Simulation summary

Al3P2Sb (P3m1) by PBEsol (remark: without LO-TO splitting) → highest optical phonon frequency at Γ 429 cm-1
TaNbN (P4/nmm) by PBEsol (remark: without LO-TO splitting) → highest optical phonon frequency at Γ 592 cm-1
fluorite-type LaH2, under biaxial strain of +1% in the (001) plane, other dimensions fixed by r2SCAN (remark: without LO-TO splitting) → highest optical phonon frequency at Γ 943 cm-1
Ni3Hf2S2 (R-3m) by PET-OMat-S (machine-learned potential) (remark: without LO-TO splitting) → highest optical phonon frequency at Γ 338 cm-1
Al3NP2 (P3m1) by PBEsol (remark: without LO-TO splitting) → highest optical phonon frequency at Γ 667 cm-1
hexagonal Li3P by PBEsol (remark: without LO-TO splitting) → highest optical phonon frequency at Γ 489 cm-1
HfTaN2 (P-6m2) by r2SCAN (remark: without LO-TO splitting) → highest optical phonon frequency at Γ 655 cm-1
AlAs, +4.5% [001] uniaxial strain, lateral dimensions fixed by PBE (remark: without LO-TO splitting) → highest optical phonon frequency at Γ 330 cm-1; vs lab value: unstrained AlAs (zinc blende, F-43m): highest zone-centre phonon 363 cm⁻¹ (Raman)
cubic NbC, pressure: 7.5 GPa by PBE (remark: without LO-TO splitting) → highest optical phonon frequency at Γ 543 cm-1; vs lab value: NbC (Fm-3m) at ambient pressure: zone-centre TO phonon 17 THz (zone-centre optical mode, TO and LO not distinguished)
TiAlN (I-4m2) by PBEsol (remark: without LO-TO splitting) → highest optical phonon frequency at Γ 665 cm-1
AlB3N4 (P-43m) by PBEsol (remark: without LO-TO splitting) → highest optical phonon frequency at Γ 1020 cm-1
HfTiC2 (I4_1/amd) by PET-OMAD-S (machine-learned potential) (remark: without LO-TO splitting) → highest optical phonon frequency at Γ 633 cm-1
wurtzite CdTe (P63mc), at 1.5 GPa by PBEsol (remark: without LO-TO splitting) → highest optical phonon frequency at Γ 154 cm-1; vs lab value: CdTe (F-43m) at ambient pressure: highest zone-centre phonon 141 cm⁻¹ (Raman scattering)
wurtzite BeS (P63mc) by PBE (remark: without LO-TO splitting) → highest optical phonon frequency at Γ 598 cm-1
cubic SrF2 (Fm-3m) by LDA (remark: without LO-TO splitting) → highest optical phonon frequency at Γ 306 cm-1; vs lab value: highest zone-centre phonon 383 cm⁻¹ (fluorite, 300 K)
perovskite KMgF3 by SCAN (remark: without LO-TO splitting) → highest optical phonon frequency at Γ 492 cm-1; vs lab value: highest zone-centre phonon 456.7 cm⁻¹ (single crystal, infrared reflectivity at room temperature)
B2 RhIn by PBEsol (remark: without LO-TO splitting) → highest optical phonon frequency at Γ 179 cm-1
A15 Nb3Ir by PBEsol (remark: without LO-TO splitting) → highest optical phonon frequency at Γ 295 cm-1
V2TaNbC4 (P4/mmm) by MACE-MPA-0 (machine-learned potential) (remark: without LO-TO splitting) → highest optical phonon frequency at Γ 684 cm-1
BeZnS2 (P3m1) by PBEsol (remark: without LO-TO splitting) → highest optical phonon frequency at Γ 565 cm-1
B1 SrS by PBEsol (remark: without LO-TO splitting) → highest optical phonon frequency at Γ 185 cm-1; vs lab value: zone-centre TO phonon 194 cm⁻¹ (NaCl type)
PbSb2O6-type SrSb2O6 by PBEsol (remark: without LO-TO splitting) → highest optical phonon frequency at Γ 648 cm-1
CuRu3Al2 (P-3m1) by r2SCAN (remark: without LO-TO splitting) → highest optical phonon frequency at Γ 350 cm-1
AuCu2In (P-3m1) by PBEsol (remark: without LO-TO splitting) → highest optical phonon frequency at Γ 216 cm-1
CsCl-type RuSi (Pm-3m) by SCAN (remark: without LO-TO splitting) → highest optical phonon frequency at Γ 263 cm-1
InAl2P2Sb (I-4m2) by PBEsol (remark: without LO-TO splitting) → highest optical phonon frequency at Γ 395 cm-1
Zr3Hf (Pm-3m) by PET-OMAD-S (machine-learned potential) (remark: without LO-TO splitting) → highest optical phonon frequency at Γ 145 cm-1
iodargyrite (AgI), pressure: 1 GPa by r2SCAN (remark: without LO-TO splitting) → highest optical phonon frequency at Γ 124 cm-1; vs lab value: AgI (P63mc): highest zone-centre phonon 112 cm⁻¹ (nanostructure, Raman scattering)
AgCuTi2 (P3m1) by EAM (force field) (remark: without LO-TO splitting) → highest optical phonon frequency at Γ 271 cm-1
Pt2Si (I4/mmm), at 6 GPa by PBEsol (remark: without LO-TO splitting) → highest optical phonon frequency at Γ 361 cm-1
PtCuAl3 (P3m1) by r2SCAN (remark: without LO-TO splitting) → highest optical phonon frequency at Γ 377 cm-1
rutile RuO2 by PBEsol (remark: doubtful; without LO-TO splitting) → highest optical phonon frequency at Γ 716 cm-1; vs lab value: highest zone-centre phonon 716 cm⁻¹ (rutile, single crystal, B2g, highest of Raman-active modes only, Raman scattering)